Computed values

Formula & Space group & Case & observed & Method & Remark & Result \\
\hline
hexagonal GaTe & P63/mmc & - & - & r²SCAN+rVV10 & - & lattice thermal conductivity along the most conductive direction at 300 K (BTE, r2SCAN) 17.96 W m-1 K-1 \\
chalcopyrite GaCuTe2 & I-42d & temperature: 300, grain: 20 & thermal conductivity = 6.7 W/(m K) (300 K, less the electrons' part, lattice part) & r2SCAN & - & lattice thermal conductivity along the most conductive direction at 300 K (BTE, r2SCAN) 11.89 W m-1 K-1; isotropic average of the lattice thermal conductivity tensor at 300 K without isotopic disorder (phonon Boltzmann equation, r2SCAN meta-GGA) 12.12 W m-1 K-1; four-phonon contribution to the total scattering rate of heat-carrying phonons at 300 K (BTE, r2SCAN) 14.6 %; phonon mean free path at which the normalized cumulative κL reaches 0.5 (BTE with r2SCAN, T = 300 K) 181.7 nm; lattice contribution to the thermal conductivity along a at 300 K (Boltzmann transport, r2SCAN functional) 11.87 W m-1 K-1; b-axis κl at T = 300 K obtained by solving the BTE with the r²SCAN functional 11.87 W m-1 K-1 \\
calcium zirconium oxide Ca3Zr2O7 & Cmc21 & - & - & r2SCAN & - & lattice thermal conductivity along the most conductive direction at 300 K (BTE, r2SCAN) 3.82 W m-1 K-1 \\
magnesium titanium oxide Mg3Ti2O7 & Cmc21 & - & - & r2SCAN & - & lattice thermal conductivity along the most conductive direction at 300 K (BTE, r2SCAN) 4.04 W m-1 K-1 \\
BaPo & Fm-3m & - & - & r2SCAN & - & lattice thermal conductivity along the most conductive direction at 300 K (BTE, r2SCAN) 5.59 W m-1 K-1 \\
TiRhSbO6 & P312 & - & - & r2SCAN & - & lattice thermal conductivity along the most conductive direction at 300 K (BTE, r2SCAN) 35.09 W m-1 K-1 \\
barium yttrium silver telluride BaYAgTe3 & Cmcm & - & - & r²SCAN+rVV10 & - & lattice thermal conductivity along the most conductive direction at 300 K (BTE, r2SCAN) 1.98 W m-1 K-1 \\
InBaGeH & P3m1 & - & - & r2SCAN & - & lattice thermal conductivity along the most conductive direction at 300 K (BTE, r2SCAN) 5.06 W m-1 K-1 \\
ordered Mg0.5Zn0.5O & Pna21 & temperature: 300 & - & r2SCAN & - & lattice thermal conductivity along the most conductive direction at 300 K (BTE, r2SCAN) 27.02 W m-1 K-1; isotropic average of the lattice thermal conductivity tensor at 300 K without isotopic disorder (phonon Boltzmann equation, r2SCAN meta-GGA) 26.36 W m-1 K-1; four-phonon contribution to the total scattering rate of heat-carrying phonons at 300 K (BTE, r2SCAN) 5.3 %; phonon mean free path at which the normalized cumulative κL reaches 0.5 (BTE with r2SCAN, T = 300 K) 159.9 nm; lattice contribution to the thermal conductivity along a at 300 K (Boltzmann transport, r2SCAN functional) 23.67 W m-1 K-1; b-axis κl at T = 300 K obtained by solving the BTE with the r²SCAN functional 24.25 W m-1 K-1 \\
lithium oxide Li2O & Fm-3m & temperature: 300 & - & r2SCAN & - & lattice thermal conductivity along the most conductive direction at 300 K (BTE, r2SCAN) 22.34 W m-1 K-1; isotropic average of the lattice thermal conductivity tensor at 300 K without isotopic disorder (phonon Boltzmann equation, r2SCAN meta-GGA) 23.21 W m-1 K-1; four-phonon contribution to the total scattering rate of heat-carrying phonons at 300 K (BTE, r2SCAN) 10.0 %; phonon mean free path at which the normalized cumulative κL reaches 0.5 (BTE with r2SCAN, T = 300 K) 11.4 nm; lattice contribution to the thermal conductivity along a at 300 K (Boltzmann transport, r2SCAN functional) 22.34 W m-1 K-1; b-axis κl at T = 300 K obtained by solving the BTE with the r²SCAN functional 22.34 W m-1 K-1 \\
zinc aluminum sulfide Zn3Al2S6 & R3 & - & - & r2SCAN & - & lattice thermal conductivity along the most conductive direction at 300 K (BTE, r2SCAN) 11.55 W m-1 K-1 \\
CuInSeS & I212121 & temperature: 300 & - & r2SCAN & - & lattice thermal conductivity along the most conductive direction at 300 K (BTE, r2SCAN) 6.47 W m-1 K-1; isotropic average of the lattice thermal conductivity tensor at 300 K without isotopic disorder (phonon Boltzmann equation, r2SCAN meta-GGA) 6.36 W m-1 K-1; four-phonon contribution to the total scattering rate of heat-carrying phonons at 300 K (BTE, r2SCAN) 17.2 %; phonon mean free path at which the normalized cumulative κL reaches 0.5 (BTE with r2SCAN, T = 300 K) 192.4 nm; lattice contribution to the thermal conductivity along a at 300 K (Boltzmann transport, r2SCAN functional) 6.47 W m-1 K-1; b-axis κl at T = 300 K obtained by solving the BTE with the r²SCAN functional 6.36 W m-1 K-1 \\
Mg2CdO3 & P-3m1 & - & - & r2SCAN & - & lattice thermal conductivity along the most conductive direction at 300 K (BTE, r2SCAN) 11.66 W m-1 K-1 \\
ZnAg2SiTe4 & I-4 & temperature: 300 & - & r²SCAN+rVV10 & - & lattice thermal conductivity along the most conductive direction at 300 K (BTE, r2SCAN) 1.15 W m-1 K-1; isotropic average of the lattice thermal conductivity tensor at 300 K without isotopic disorder (phonon Boltzmann equation, r2SCAN meta-GGA) 1.12 W m-1 K-1; four-phonon contribution to the total scattering rate of heat-carrying phonons at 300 K (BTE, r2SCAN) 24.4 %; phonon mean free path at which the normalized cumulative κL reaches 0.5 (BTE with r2SCAN, T = 300 K) 41.9 nm; lattice contribution to the thermal conductivity along a at 300 K (Boltzmann transport, r2SCAN functional) 1.15 W m-1 K-1; b-axis κl at T = 300 K obtained by solving the BTE with the r²SCAN functional 1.15 W m-1 K-1 \\
aluminum bismuth antimonide Al2BiSb & I-42d & - & - & r²SCAN+rVV10 & - & lattice thermal conductivity along the most conductive direction at 300 K (BTE, r2SCAN) 18.95 W m-1 K-1 \\
MnSnO4 & I41md & temperature: 300 & - & r2SCAN & without scattering by spins & lattice thermal conductivity along the most conductive direction at 300 K (BTE, r2SCAN) 24.67 W m-1 K-1; isotropic average of the lattice thermal conductivity tensor at 300 K without isotopic disorder (phonon Boltzmann equation, r2SCAN meta-GGA) 19.69 W m-1 K-1; lattice contribution to the thermal conductivity along a at 300 K (Boltzmann transport, r2SCAN functional) 16.55 W m-1 K-1; b-axis κl at T = 300 K obtained by solving the BTE with the r²SCAN functional 16.55 W m-1 K-1; lattice contribution to the c-axis thermal conductivity at 300 K from Boltzmann transport theory at the r2SCAN level 24.67 W m-1 K-1 \\
In3AgP2Te2 & P-4m2 & - & - & r²SCAN+rVV10 & - & lattice thermal conductivity along the most conductive direction at 300 K (BTE, r2SCAN) 2.53 W m-1 K-1 \\
magnesium indium aluminum selenide MgInAlSe4 & I-4 & - & - & r²SCAN+rVV10 & - & lattice thermal conductivity along the most conductive direction at 300 K (BTE, r2SCAN) 7.01 W m-1 K-1 \\
Cd4SiSe6 & Cc & - & - & r²SCAN+rVV10 & - & lattice thermal conductivity along the most conductive direction at 300 K (BTE, r2SCAN) 1.09 W m-1 K-1 \\
ordered MgTe0.25Se0.75 & R3m & - & - & r2SCAN & - & lattice thermal conductivity along the most conductive direction at 300 K (BTE, r2SCAN) 14.64 W m-1 K-1 \\
orthorhombic perovskite GaPrO3 & - & - & - & r2SCAN & - & lattice thermal conductivity along the most conductive direction at 300 K (BTE, r2SCAN) 6.56 W m-1 K-1 \\
HgCd4Ga2Se8 & I-4m2 & temperature: 300 & - & r²SCAN+rVV10 & - & lattice thermal conductivity along the most conductive direction at 300 K (BTE, r2SCAN) 1.98 W m-1 K-1; isotropic average of the lattice thermal conductivity tensor at 300 K without isotopic disorder (phonon Boltzmann equation, r2SCAN meta-GGA) 1.77 W m-1 K-1; four-phonon contribution to the total scattering rate of heat-carrying phonons at 300 K (BTE, r2SCAN) 20.8 %; phonon mean free path at which the normalized cumulative κL reaches 0.5 (BTE with r2SCAN, T = 300 K) 43.8 nm; lattice contribution to the thermal conductivity along a at 300 K (Boltzmann transport, r2SCAN functional) 1.64 W m-1 K-1; b-axis κl at T = 300 K obtained by solving the BTE with the r²SCAN functional 1.64 W m-1 K-1 \\
potassium palladium arsenide K2PdAs2 & Cmcm & - & - & r2SCAN & - & lattice thermal conductivity along the most conductive direction at 300 K (BTE, r2SCAN) 1.00 W m-1 K-1 \\
SmVO4 & I41/amd & - & - & r2SCAN & - & lattice thermal conductivity along the most conductive direction at 300 K (BTE, r2SCAN) 10.39 W m-1 K-1 \\
LuGeO3Cl & C2/m & - & - & r2SCAN & - & lattice thermal conductivity along the most conductive direction at 300 K (BTE, r2SCAN) 6.28 W m-1 K-1; r2SCAN gain in phonon thermal conductivity at 300 K with all elements monoisotopic 0.77 % \\
CaLi2SiO4 & I-42m & - & - & r2SCAN & - & lattice thermal conductivity along the most conductive direction at 300 K (BTE, r2SCAN) 8.98 W m-1 K-1 \\
Ni-Ga compound Ni3Ga7 & Im-3m & temperature: 300 & - & r2SCAN & without scattering by electrons; metallic, and in good metals electrons carry most of the heat; the lattice part leaves out scattering by electrons, so may be too high & lattice thermal conductivity along the most conductive direction at 300 K (BTE, r2SCAN) 2.76 W m-1 K-1; isotropic average of the lattice thermal conductivity tensor at 300 K without isotopic disorder (phonon Boltzmann equation, r2SCAN meta-GGA) 2.77 W m-1 K-1; lattice contribution to the thermal conductivity along a at 300 K (Boltzmann transport, r2SCAN functional) 2.76 W m-1 K-1; b-axis κl at T = 300 K obtained by solving the BTE with the r²SCAN functional 2.76 W m-1 K-1; lattice contribution to the c-axis thermal conductivity at 300 K from Boltzmann transport theory at the r2SCAN level 2.76 W m-1 K-1 \\
calcium indium oxide CaIn2O4 & Fd-3m & - & - & r2SCAN & - & lattice thermal conductivity along the most conductive direction at 300 K (BTE, r2SCAN) 14.71 W m-1 K-1 \\
barium silver phosphide BaAgP & P63/mmc & - & - & r²SCAN+rVV10 & - & lattice thermal conductivity along the most conductive direction at 300 K (BTE, r2SCAN) 4.35 W m-1 K-1 \\
magnesium cadmium zinc oxide MgCdZn2O4 & I-42m & - & - & r2SCAN & - & lattice thermal conductivity along the most conductive direction at 300 K (BTE, r2SCAN) 15.38 W m-1 K-1 \\
BaBPO5 & P3221 & - & - & r2SCAN & - & lattice thermal conductivity along the most conductive direction at 300 K (BTE, r2SCAN) 4.69 W m-1 K-1 \\
Cu2SiSeS2 & Imm2 & - & - & r2SCAN & - & lattice thermal conductivity along the most conductive direction at 300 K (BTE, r2SCAN) 6.17 W m-1 K-1 \\